DFT results

r²SCAN predicts that a neutral Nb vacancy in Mn2NbS6 in C2/m (Nb-rich) has a formation enthalpy of 5.22 eV.

r2SCAN+rVV10 gives NdOCl in P4/nmm, No. 129 a V/N of 18.3 A^3/atom. When it is measured, the volume is 18.25 Å³/atom (diffraction).

r2SCAN+rVV10 predicts that RhZn$_3$Hg$_8$Se$_{12}$ in P1, No. 1 has a modulus of elasticity in shear of 16 GPa and a Young's modulus E of 45 GPa.

HSE06 gives AlGaSb$_2$ in R3m, No. 160 a computed energy gap of 1.05 eV.

r²SCAN predicts that samarium palladium oxide (Sm2PdO4) in I4/mmm, No. 139 has an E$_f$ of -2.80 eV per atom.

r²SCAN gives Sr$_2$As$_2$O$_7$ in C2/m, No. 12 a total magnetic moment per atom of 0.00 Bohr magnetons per atom.

r2SCAN+rVV10 predicts that sulvanite-type NbCu$_3$Te$_4$ has a theoretical density of 6.40 g cm⁻³, a ΔE vs. competing phases of -77 meV/atom and a cohesive energy E$_c$ of 3.98 eV per atom.

r2SCAN+rVV10 gives BaGeTeO$_6$ (10$\bar{1}$1) in P312, No. 149 (remark: may be polar) a surface formation energy of 1.04 J m-2.